We ran DFT-r2SCAN on Bi₄LaPd₁₅ [P4/mmm, #123] and found that its bulk modulus is 135 GPa.
When Ga₆Rh₆Sr₅ [Im3̄m, #229] is calculated with DFT-r2SCAN, the bulk modulus is 73 GPa.
We ran r2SCAN+rVV10 on Bi4TeSe4S [R-3m] and found that its bulk modulus is 33 GPa.
We ran DFT-r2SCAN on Al₃N₄Nb [P6₃/mmc, #194] and found that its bulk modulus is 291 GPa.
When LaY2Pt9 [R-3m] is calculated with DFT-r2SCAN, the bulk modulus is 185 GPa.
We ran DFT-PBEsol on Mn₂ScW [Fm3̄m, #225] and found that its bulk modulus is 212 GPa.
When FeB-type SiTh is calculated with DFT-r2SCAN, the bulk modulus is 98 GPa.
We ran r2SCAN+rVV10 on HfHgN₂ [R3̄m, #166] and found that its bulk modulus is 171 GPa.
We ran DFT-r2SCAN on Gd₉La₇O₄₀Si₈ [P1, #1] and found that its bulk modulus is 131 GPa.
When Al₂MgOs₃Ru₃Si₇ [P1̄, #2] is calculated with r2SCAN+rVV10, the bulk modulus is 209 GPa.
When 1H-CaAlSi [P-6m2] is calculated with DFT-r2SCAN, the bulk modulus is 61 GPa.
We ran r2SCAN+rVV10 on ClO₃Sn₂Y [P4/nmm, #129] and found that its bulk modulus is 52 GPa.
We ran DFT-r2SCAN on WNi5Cu3 [Pmm2] and found that its bulk modulus is 219 GPa.
When BaGa₄K₂Si₈Te₂₄ [P422, #89] is calculated with r2SCAN+rVV10, the bulk modulus is 16 GPa.
We ran DFT-r2SCAN on SnO(SO4) [C2/c] and found that its bulk modulus is 77 GPa.
When beta-AlNi is calculated with DFT-r2SCAN, the bulk modulus is 178 GPa. Experimentally, it has a bulk modulus of 158 GPa.